Formula	Space group	System	expt.	Theory	Remark	Result
rock-salt SrS	Fm-3m	-	volume = 27.26 Å³/atom (diffraction)	HSE06 hybrid DFT	-	volume 27.4 Å³/atom
CsCeCdSe3	Cmcm	-	-	DFT (PBEsol)	-	energy of formation -1.29 eV/atom
shandite Co3Sn2S2	-	-	a = 5.368, c = 13.183 Å (shandite, single crystal, hexagonal setting, diffraction)	BEEF-vdW	-	lattice constant a 5.422 Å; lattice constant c 13.253 Å
Ti3AlC2	P6_3/mmc	-	-	DFT-LDA	the same as without the splitting, since it is a metal in LDA	highest phonon at Γ with LO-TO splitting 685 cm⁻¹
AgPd(IO3)3	P-1	-	-	AM05	it relaxed far from the starting structure	calculated band gap 1.53 eV
wurtzite BeO	-	-	formation enthalpy = -610.9 kJ/mol (298 K)	revPBE	-	energy of formation -2.59 eV/atom
rock-salt NaBr	-	-	band gap = 7.5 eV (rock-salt, approximate)	DFT (PBEsol)	-	calculated band gap 4.05 eV
A15 Mo3Si	Pm-3n	-	volume = 14.58 Å³/atom (diffraction)	OFR2	-	volume 14.4 Å³/atom
C15 CeAl2	-	-	ordered moment = 0.63 μB (for Ce, site-averaged ordered moment)	BLYP	-	spin moment of Ce 0.84 μB
AlB2-type ZrB2	-	-	cohesive energy = 484.15 kcal/mol (derived from the formation enthalpy)	r2SCAN meta-GGA	-	cohesive energy 7.09 eV per atom
zinc-blende ZnSe	-	-	highest zone-centre phonon = 205 cm⁻¹ (zinc blende, powder, 300 K, Raman scattering)	vdW-DF-cx	without LO-TO splitting	top optical phonon 206 cm-1
Sr2(VO)3(SeO3)5	Pnma	-	-	DFT (PBE)	-	energy of formation -1.67 eV/atom
C15 ZrMo2	-	-	bulk modulus = 200.4 GPa (longitudinal and transverse sound velocities)	SCAN	-	bulk modulus 199 GPa
FeGe2	I4/mcm	-	-	PET-OMat (a learned potential that was trained on PBE), at its own relaxed structure and not DFT's	-	energy of formation -0.06 eV/atom
HoFeO3	Pnma	-	optical gap = 2.07 eV (taking the gap as direct, at room temperature, from a Tauc plot of absorbance, on a polycrystal)	HSE06 hybrid DFT	4f levels left out	calculated least direct gap 3.65 eV
Ti2AlC MAX phase	P6_3/mmc	-	-	revTPSS	-	energy of formation -0.77 eV/atom
wulfenite (PbMoO4)	-	-	shear modulus = 25 GPa (wulfenite, single crystal, 298 K, isotropic average), Young's modulus = 66 GPa, Poisson's ratio = 0.35, C11 = 109.2 GPa (experiment of Coquin 1971), C12 = 63 GPa (wulfenite, single crystal, 298 K), C13 = 50.7 GPa (single crystal, 293 K)	vdW-DF-cx	-	isotropic shear modulus 27.0 GPa; isotropic Young's modulus 72.1 GPa; isotropic Poisson's ratio 0.337; elastic constant C11 113 GPa; elastic constant C12 68.9 GPa; elastic constant C13 52.8 GPa
TiS3	P2_1/m	-	band gap = 1.0 eV	HSE06+D3	-	calculated least direct gap 1.10 eV
scheelite-type BaWO4	I41/a	-	formation enthalpy = -402 kcal/mol, or -2.91 eV/atom (298 K)	r2SCAN meta-GGA	-	energy of formation -2.84 eV/atom
alpha-BeCl2	Ibam	on the r2SCAN+rVV10 structure	BeCl2 (phase not stated): cohesive energy = 1058.1 kJ/mol (298.15 K, enthalpy of atomisation at 298 K)	RPA	-	cohesive energy 3.51 eV per atom
YB6	Pm-3m	-	-	MS2	-	energy of formation -0.41 eV/atom
beta-FeB	Pnma	-	volume = 8.23 Å³/atom (300 K, diffraction)	rVV10	-	volume 8.0 Å³/atom
Cu2CoSnS4	I-42m	on the r2SCAN structure	-	G0W0 from r²SCAN with spin-orbit coupling	-	calculated band gap 0.98 eV
β-MnB	-	-	volume = 8.59 Å³/atom (300 K, diffraction)	PBE+D3	-	volume 8.1 Å³/atom